DFT results

Formula & Symmetry & System & Functional & Result & measured \\
\hline
B2 LuRh & - & (211) face & r2SCAN+rVV10 & work function 3.4 eV & - \\
LiYTe$_{2}$ & P3m1 & - & r2SCAN+rVV10 & volume 31 Å³ per atom & - \\
Li$_{3}$Mg$_{2}$TaO$_{6}$ & C2/m & - & a hybrid's calculation of manganese's light (HSE06 ΔSCF on r2SCAN+U's structure, scaled to measurement) & energy of Mn⁴⁺'s ²E line 1.86 eV & - \\
1T-ZrS$_{2}$ & - & - & r2SCAN+rVV10 & formation energy -1.8 eV per atom & formation enthalpy -573 kJ/mol, or -1.98 eV/atom (powder, assessed value from the OECD NEA thermochemical review) \\
Ca$_{2}$MgTeO$_{6}$ & P2$_{1}$/c & - & a hybrid's calculation of manganese's light (HSE06 ΔSCF on r2SCAN+U's structure, scaled to measurement) & energy of Mn²⁺'s emission 1.88 eV & - \\
L10 TaIr & - & - & PBE & volume 16 Å³ per atom & TaIr (Pmma): volume 15.47 Å³/atom (diffraction) \\
monoclinic LaTaO$_{4}$ & - & - & r2SCAN & magnetic moment 0.0 μB per atom & - \\
YMgNi & P$\bar{6}$2m & - & r2SCAN & formation energy -0.3 eV per atom & - \\
CuScSe2 & P3m1 & - & r2SCAN & electronic permittivity by r2SCAN 10.57 & - \\
BaLuScTe4 & Pnma & - & r2SCAN+rVV10 & density 6.26 g/cm³; energy above competing phases 3 meV/atom; cohesive energy 4.71 eV/atom & - \\
Li$_{5}$ReO$_{6}$ & C2/m & (11$\bar{1}$) face & r2SCAN+rVV10 & semilocal electron affinity 3.94 eV; semilocal ionisation energy 6.57 eV & - \\
PbCdF$_{4}$ & P4/mmm & - & r2SCAN & formation energy -2.5 eV per atom & - \\